At the PET-OMAD-S (machine-learned potential) level, Zr4GaGeC2 (P-6m2) shows an atomic volume of 16.3 A^3/atom.
At the r2SCAN level, ZrTiPt (I4mm) shows a near-Fermi-level density of states (DOS, window half-width ≈ 0.2 eV) of 0.540 states/eV per atom, a mean magnitude of the group velocity on the Fermi surface of 4.981 10⁵ m/s, a Drude ħω_p (rms average over x, y and z) of 4.702 eV, an intraband plasma frequency ωp (E ∥ ab) of 5.005 eV, a Drude plasma energy ħω_p along the c axis of 4.026 eV and a bulk resistivity × MFP, directional mean of 12.18 10⁻¹⁶ Ω m².
At the HSE06 level, the lutetium hafnium niobium oxide LuHfNbO6 (P-31c) shows a calculated Eg^dir of 5.180 eV.
At the DD-PBE0 level, BaSrCaMoO6 (F-43m) shows a calculated Eg^dir of 4.074 eV.
At the r2SCAN level, intermetallic MgZrGa2 (P4/mmm) shows an E_form of -0.49 eV/atom.
At the PBEsol level, the lanthanum iridium antimonide LaIrSb (I4_1md) shows an incompressibility of 111 GPa.
According to HSE06, intermetallic SrLaRu2Sn2 (P4mm) has a calculated band gap of 0.00 eV.
At the HSE06 level, L12 Ni3Sn (Pm-3m) (-1.5% biaxial strain in the (001) plane) shows an atomic volume of 12.3 A^3/atom. Measurements on unstrained Ni3Sn (Pm-3m) find a volume of 13.03 Å³/atom (diffraction).
At the PBEsol level, La2Pt (I4/mcm) (on the lattice of La2Ni) shows a resistivity ρ at 300 K of 91.6 μΩ·cm.
At the Stillinger-Weber (force field) level, Zn2STe (P3m1) (+1.2% biaxial strain in the (11-20) plane) shows a lowest optical phonon frequency at Γ (imaginary shown as negative) of 32.50 cm-1.
According to PBEsol, LaMnSbO6 (P312) has an atomic volume of 13.1 A^3/atom.
According to GFN1-xTB (tight binding), Pb3ZnSe2Te2 (R-3m) has a C44 of 18.99 GPa, a Poisson's ratio (Hill) of 0.416, a longitudinal wave velocity of the polycrystalline aggregate of 3.280 km s⁻¹, a polycrystalline shear wave velocity of 1.246 km s⁻¹ and a Debye temperature from elastic constants of 140.3 K.